Simulation summary

| Formula | Space group | System | measured | Method | Remark | Highest zone-center phonon [cm-1] |
|---|---|---|---|---|---|---|
| tetragonal hafnium tantalum niobium nitride HfTaNbN3 | I4mm, #107 | - | - | PET-OMat-S (machine-learned potential) | without LO-TO splitting | 595 |
| ZrS2 | Pca21 | - | ZrS2 (P-3m1): highest zone-centre phonon 335 cm⁻¹ (Raman at room temperature) | GGA-PBEsol | without LO-TO splitting | 377 |
| rhombohedral AlGaCO | R3m, #160 | under 20 GPa | - | MACE-MPA-0 (machine-learned potential) | without LO-TO splitting | 776 |
| orthorhombic Ga4PAs2Sb | Pmm2, #25 | - | - | GGA-PBEsol | without LO-TO splitting | 349 |
| cubic Li-Ga compound LiGa3 | Pm-3m, #221 | lattice parameters set to LiAl3 values | - | LDA | without LO-TO splitting | 324 |
| rhombohedral magnesium zinc oxide MgZnO2 | R3m, #160 | - | - | r²SCAN | without LO-TO splitting | 555 |
| orthorhombic gallium aluminum nitride GaAl3N4 | Pmm2, #25 | - | - | GGA-PBE | without LO-TO splitting | 731 |
| NbP | I41md | - | highest zone-centre phonon 389.2 cm⁻¹ (non-centrosymmetric body-centred tetragonal (NbAs type), single crystal, 300 K, polarized micro-Raman) | GGA-PBEsol | without LO-TO splitting | 391 |
| ferroelectric LiNbO3 | R3c, #161 | - | LiNbO3 (R-3): highest zone-centre phonon 738 cm⁻¹ (powder, Raman scattering) | GGA-PBEsol | without LO-TO splitting | 877 |
| rorisite (CaFCl) | P4/nmm, #129 | ε_biax = +3.6% in the (100) plane | - | GGA-PBE | without LO-TO splitting | 325 |
| orthorhombic Mg3SeTe2 | Imm2, #44 | ε_biax = +1.5% in the (010) plane | - | LDA | without LO-TO splitting | 285 |
| cubic scandium fluoride ScF3 | Pm-3m, #221 | - | highest zone-centre phonon 520 cm⁻¹ (powder, infrared absorption band) | GGA-PBE | without LO-TO splitting | 433 |
| trigonal B2PSb | P3m1, #156 | - | - | PET-MAD-S 1.6 (machine-learned potential) | without LO-TO splitting | 773 |
| tetragonal In2PAs | P-4m2, #115 | under 1 GPa | - | GFN1-xTB (tight binding) | without LO-TO splitting | 336 |
| tetragonal scandium tantalum oxide ScTaO4 | P-4m2, #115 | - | - | GGA-PBEsol | without LO-TO splitting | 682 |
| cubic La-Al compound La3Al | Pm-3m, #221 | lattice parameters set to La3In values | - | GGA-PBE | without LO-TO splitting | 125 |
| trigonal yttrium gallium nitride YGa2N3 | P-3m1, #164 | - | - | LDA | without LO-TO splitting | 630 |
| trigonal Hg2ZnSTe2 | P3m1, #156 | - | - | Stillinger-Weber (force field) | without LO-TO splitting | 394 |
| wurtzite ZnS | P63mc | +0.75% uniaxial strain along [0001] | unstrained ZnS (F-43m): highest zone-centre phonon 277 cm⁻¹ (Raman scattering at room temperature) | Stillinger-Weber (force field) | without LO-TO splitting | 473 |
| SnSiGe2 | I-42d | -3% biaxial strain in the (001) plane, other dimensions held | - | GGA-PBEsol | without LO-TO splitting | 426 |
| monoclinic NaCuH2S2 | C2, #5 | - | - | r²SCAN | without LO-TO splitting | 2563 |
| monoclinic magnesium zinc chloride Mg2ZnCl6 | C2/m, #12 | - | - | MACE-MPA-0+D3(BJ) (machine-learned potential) | without LO-TO splitting | 309 |
| AlBSb2 | - | two-dimensional structure | - | r²SCAN | without LO-TO splitting | 677 |
| 1T-PtTe2 | - | - | - | optB88-vdW | without LO-TO splitting | 162 |